ordered Ta0.5Nb0.5C (P-6, no. 174), at 5 GPa / DFT (PBE) / volume 12.0 Å³/atom
wurtzite beryllia, +1% biaxial strain in the (0001) plane / r2SCAN meta-GGA / volume 7.1 Å³/atom; vs expt.: unstrained BeO (P63mc): volume = 6.90 Å³/atom (diffraction)
TiSi2O6 (C2, no. 5), at 5 GPa / SevenNet-0 (machine-learned potential) / volume 13.1 Å³/atom
ordered Sn0.5Ge0.5Te (R3m, no. 160), -2% biaxial strain in the (0001) plane / PET-MAD-S 1.6 (machine-learned potential) / volume 30.1 Å³/atom
intermetallic Ru3Cu2NiAl6 (Cmmm, no. 65) / PET-MAD-S 1.6 (machine-learned potential) / volume 12.9 Å³/atom
intermetallic Mg3Fe2Ga (Fd-3m, no. 227) / DFT (PBE) / volume 17.1 Å³/atom
AlB3N4 (Imm2) / PBE+D3(BJ) / volume 9.8 Å³/atom
strontium ruthenium tin oxide Sr2RuSnO6 (P4/mbm, no. 127) / DFT (PBEsol) / volume 12.5 Å³/atom